Within r²SCAN, NiAs-type RhBi is found to have a cell volume per atom of 21.0 Å3/atom. In experiments on it, the volume is 20.55 Å³/atom (diffraction). Zr4ZnGa (I422, #97) was studied in LDA, where its cell volume per atom equals 18.9 Å3/atom. Mo4CuGa (I422, #97) was studied in r²SCAN, where its cell volume per atom equals 14.9 Å3/atom. Within HISS, In4GaAsSb4 (R3m) is found to have a cell volume per atom of 31.8 Å3/atom. Within r2SCAN+rVV10, B2 RuAl is found to have a cell volume per atom of 13.2 Å3/atom. As measured, it has a volume of 13.39 Å³/atom (diffraction). Within r2SCAN+SOC, ZrZn2 (P-62m, #189) is found to have a cell volume per atom of 16.8 Å3/atom. As measured, ZrZn2 (Fd-3m) has a volume of 16.86 Å³/atom (diffraction). Within r²SCAN, Rb3SbF6 (R3, #146) is found to have a cell volume per atom of 20.6 Å3/atom. SnCd4Se4Te (R3m) was studied in rVV10 (remark: doubtful: two programs disagree under rVV10), where its cell volume per atom equals 25.8 Å3/atom. Ca2PdZn2 (C2/m, #12) was studied in PBEsol, where its cell volume per atom equals 21.2 Å3/atom. GeSeH2 (Cm, #8) was studied in rev-vdW-DF2, where its cell volume per atom equals 21.9 Å3/atom. Within r2SCAN+rVV10, Sc2NiGa3 (P3m1, #156) is found to have a cell volume per atom of 16.8 Å3/atom. YInGaAlN4 (Pm, #6) was studied in r2SCAN+D3(BJ), where its cell volume per atom equals 13.4 Å3/atom. Mn2Pt3 (I4/mmm, #139) was studied in LDA (remark: not the ground state; doubtful: it relaxed to a cell whose proportions differ from the given one's by over 8%), where its cell volume per atom equals 13.2 Å3/atom. MgCu4P2 (P42/mnm, #136) was studied in HSE03, where its cell volume per atom equals 13.9 Å3/atom. In2BAlSb4 (Pm) was studied in PBEsol, where its cell volume per atom equals 28.6 Å3/atom. Within PBEsol, Sr2CdO3 (Imm2, #44) (biaxially strained by +1.6% in the (001) plane) is found to have a cell volume per atom of 15.8 Å3/atom.